CoRhAl4 (space group R-3m)
functional: PET-OMat-S (machine-learned potential)
shear modulus (VRH average): 33.91 GPa
VRH Young's modulus: 92.79 GPa
C11: 164.0 GPa
C12: 90.95 GPa
C13: 95.30 GPa
C33: 164.8 GPa

InGaTe2 (space group P4/mmm)
functional: PBE
volume per atom: 29 A^3/atom

Ga3V2As3 (space group R32)
functional: PBEsol
DOS near EF (about ±0.2 eV): 0.622 states/eV per atom
spin polarization near the Fermi level: 27.10 %
maximum spin magnetic moment on a single atom: 0.704 μ_B

CaCo2O4 (space group Pnma)
functional: MS2
remark: doubtful: it includes the strain energy of another functional's geometry
E_f: -2.1 eV atom⁻¹

α-SnSe
functional: RPBE
remark: doubtful: it includes the strain energy of another functional's geometry
E_f: -0.4 eV atom⁻¹
experiment: formation enthalpy -86.4 kJ/mol

Pb2GaTaN4 (space group P4mm)
functional: HSE06@PBE
calculated bandgap: 1.1 eV

Sr2ZrPbO6 (space group P4/mmm)
functional: PBE
remark: doubtful
reciprocal of the direction-averaged inverse hole effective mass: 0.705 m_e

Pb2FeNbO6 (space group P4/mmm), +0.8% biaxial strain in the (001) plane
functional: r2SCAN
DOS near EF (about ±0.2 eV): 0.104 states/eV per atom
spin polarization near the Fermi level: -58.09 %
maximum spin magnetic moment on a single atom: 4.098 μ_B
strain energy per atom: 1.409 meV atom⁻¹
direction-averaged in-plane stress σip (positive for tension): 2.447 GPa
experiment: unstrained PbFe0.5Nb0.5O3 (alloy, rhombohedral perovskite, R3): ordered moment 0.8 μB (polycrystal, for Fe, 77 K, neutron diffraction)

MgCdPb2O4 (space group P4mm)
functional: HSE06@PBE
calculated bandgap: 2.1 eV

Ca2TiMoO6 (space group Fm-3m)
functional: LDA
remark: doubtful: it includes the strain energy of another functional's geometry
E_f: -3.1 eV atom⁻¹

BaCdAsF (space group P4/nmm), +3% uniaxial strain along [001]
functional: PBEsol
cell parameter a: 4.346 Å
c: 9.693 Å
density ρ: 6.234 g/cm3
mean nearest-neighbour (NN) spacing: 2.705 Å
shortest Ba–X distance (X in the first shell): 2.640 Å
d_max from Ba to its first coordination shell: 2.640 Å
experiment: unstrained BaCdAsF (P4/nmm): a = 4.401 Å (powder)

Ti2VS2Se4 (space group P3m1)
functional: HSE06
maximum spin magnetic moment on a single atom: 1.357 μ_B

BaSr3Si4N8 (space group Cm), +3% biaxial strain in the (001) plane, other dimensions held
functional: HSE06@PBE
calculated bandgap: 3.7 eV

Sn2Si2CGe3 (space group R3m)
functional: PET-MAD-S 1.6 (machine-learned potential)
volume per atom: 22 A^3/atom

Sn5Ge3O8 (space group Cm)
functional: vdW-DF-C09
remark: doubtful
reciprocal of the direction-averaged inverse hole effective mass: 2.688 m_e

HfTaC2 (space group R-3m), +2.4% uniaxial strain along [1-100]
functional: PBEsol
DOS near EF (about ±0.2 eV): 0.281 states/eV per atom
average band velocity magnitude at EF: 7.265 10⁵ m/s

MgCd5O6 (space group P3m1)
functional: BLYP
remark: doubtful: it includes the strain energy of another functional's geometry
E_f: -1.4 eV atom⁻¹

BN (space group P-6m2), +4.5% biaxial strain in the (0001) plane
functional: GFN1-xTB (tight binding)
remark: doubtful
electron band mass: 1.59 m_e

Cu2ZnSnS4 (space group I-4), +0.8% biaxial strain in the (001) plane
functional: PBEsol
(001) out-of-plane strain: -1.022 %

L10 NiFe (space group P4/mmm), +1.5% uniaxial strain along [100], other dimensions held
functional: PBEsol
DOS near EF (about ±0.2 eV): 0.650 states/eV per atom
average band velocity magnitude at EF: 4.547 10⁵ m/s
spin polarization near the Fermi level: -36.38 %
maximum spin magnetic moment on a single atom: 2.565 μ_B
experiment: unstrained NiFe (alloy, Fm-3m): ordered moment 2.6 μB (for Fe, neutron diffuse scattering)

MoCoSi (space group P-62m), +0.75% uniaxial strain along [11-20]
functional: WC
DOS near EF (about ±0.2 eV): 1.097 states/eV per atom

AuSbTe2 (space group R3m), -1.5% biaxial strain in the (0001) plane
functional: LDA
calculated bandgap: 0.0 eV

Ti2MoAl (space group Fm-3m)
functional: PBEsol
cell parameter a: 6.287 Å
density ρ: 5.846 g/cm3
mean nearest-neighbour (NN) spacing: 2.722 Å

InAlO2 (space group P63/mmc)
functional: MACE-MPA-0 (machine-learned potential)
E_f: -2.2 eV atom⁻¹